Ca3Zn4Sn4 (Immm, No. 71)
functional: r²SCAN
mean atomic volume: 23.2 Å³ per atom

Ti2PdC (R-3m, No. 166)
functional: r²SCAN
mean atomic volume: 13.1 Å³ per atom

LaPd5In2 (Immm, No. 71)
functional: r²SCAN
mean atomic volume: 19.7 Å³ per atom

SrIn2Sn2 (R-3m, No. 166)
functional: r²SCAN
mean atomic volume: 30.0 Å³ per atom

CaLaFe2O6 (P21/m, No. 11)
functional: r2SCAN+U
mean atomic volume: 11.5 Å³ per atom
expt.: CaLaFe2O6 (P-1): volume = 12.11 Å³/atom (diffraction)

Hf3Pd12In (P4/mmm, No. 123)
functional: r²SCAN
mean atomic volume: 15.8 Å³ per atom

Sr2NiRuO6 (I4/m, No. 87)
functional: r2SCAN+U
mean atomic volume: 12.0 Å³ per atom

RbKHg2As2 (P-3m1, No. 164)
functional: r2SCAN+rVV10
mean atomic volume: 30.1 Å³ per atom